{"compound": "ordered Mg0.2Zn0.8Se", "space_group": "I-4m2", "system": "-4.5% (001) biaxial strain, out-of-plane dimension fixed", "method": "HSE06", "theoretical smallest direct gap [eV]": 2.965}
{"compound": "Mg2ZnO3", "space_group": "I4/mmm", "system": "-0.8% uniaxial strain along [001]", "method": "HSE06", "theoretical smallest direct gap [eV]": 5.228}
{"compound": "SnSi3Ge6", "space_group": "Cm", "system": "at 4 GPa", "method": "HSE06", "theoretical smallest direct gap [eV]": 1.089}
{"compound": "KYF4", "space_group": "P4/mmm", "method": "TASK", "theoretical smallest direct gap [eV]": 9.457}
{"compound": "Ga2AlN3", "space_group": "P3m1", "system": "at 20 GPa", "method": "HSE06", "theoretical smallest direct gap [eV]": 4.276, "expt.": "Ga2AlN3 (alloy, P63mc): band gap = 4.09 eV (film, photoluminescence peak)"}
{"compound": "Cd3HgSe2STe", "space_group": "Cm", "method": "HSE06", "theoretical smallest direct gap [eV]": 0.840}
{"compound": "K2CsNbO4", "space_group": "I-4", "method": "HISS+SOC", "theoretical smallest direct gap [eV]": 5.721}
{"compound": "LuTaO4", "space_group": "P2/c", "method": "rev-vdW-DF2", "theoretical smallest direct gap [eV]": 4.337}
{"compound": "Mg2PbHgTe4", "space_group": "P3m1", "method": "r2SCAN", "theoretical smallest direct gap [eV]": 1.167}
{"compound": "InGa2PAs2", "space_group": "Cm", "method": "HSE12", "theoretical smallest direct gap [eV]": 1.480}
{"compound": "CaBiO3", "space_group": "R3", "system": "external pressure of 5 GPa", "method": "HSE06", "theoretical smallest direct gap [eV]": 3.445}
{"compound": "RbCsZn2P2", "space_group": "P-3m1", "method": "HSE06", "theoretical smallest direct gap [eV]": 1.426, "hole mass (harmonic mean over directions) [m_e]": 0.231}
{"compound": "HgCN2", "space_group": "P21/c", "system": "-2.4% uniaxial strain along [001]", "method": "optB88-vdW", "theoretical smallest direct gap [eV]": 2.115}
{"compound": "rubidium cadmium trichloride", "space_group": "P6_3/mmc", "system": "+0.75% biaxial strain parallel to (10-10)", "method": "HSE06", "theoretical smallest direct gap [eV]": 4.887, "energy relative to the unstrained cell [meV/atom]": 0.328, "mean in-plane stress, positive in tension [GPa]": 0.223}
{"compound": "Cd3HgS3Te", "space_group": "R3m", "method": "evGW0@r2SCAN", "theoretical smallest direct gap [eV]": 1.059}
{"compound": "CaHg2Zn2Se5", "space_group": "I-4m2", "method": "rVV10", "theoretical smallest direct gap [eV]": 0.226}
{"compound": "H2HgNCl", "space_group": "Pmma", "system": "+0.5% uniaxial strain along [010]", "method": "GW (G0W0 from HSE06)", "theoretical smallest direct gap [eV]": 5.261}
{"compound": "Pb2Sn2S3Te", "space_group": "Amm2", "method": "HSE06", "theoretical smallest direct gap [eV]": 1.023}
{"compound": "half-Heusler TiIrSb", "space_group": "F-43m", "system": "+2.4% uniaxial strain along [110], other dimensions held", "method": "DD-RSH-CAM", "theoretical smallest direct gap [eV]": 2.238, "expt.": "unstrained TiIrSb (F-43m): smallest direct gap = 2.4 eV (powder, diffuse reflectance)"}
{"compound": "CdZn2O3", "space_group": "P3m1", "method": "WC", "remark": "doubtful: the gap is so narrow that the bands may be crossed or inverted", "theoretical smallest direct gap [eV]": 0.048}
{"compound": "Au4Sn2Se3STe2", "space_group": "P1", "system": "using the Ag4Sn2Se3STe2 cell parameters", "method": "HSE06", "theoretical smallest direct gap [eV]": 1.583}
{"compound": "Cu2HgSiSTe2Se", "space_group": "Cm", "system": "+2.4% shear strain between [001] and [010]", "method": "HSE06", "theoretical smallest direct gap [eV]": 1.130, "energy relative to the unstrained cell [meV/atom]": 1.219, "shear stress [GPa]": 0.658}
{"compound": "rhombohedral potassium metaniobate", "space_group": "R3m", "method": "PBEsol", "theoretical smallest direct gap [eV]": 3.049}
{"compound": "indium orthovanadate", "space_group": "Pnc2", "method": "DD-PBE0", "theoretical smallest direct gap [eV]": 3.980}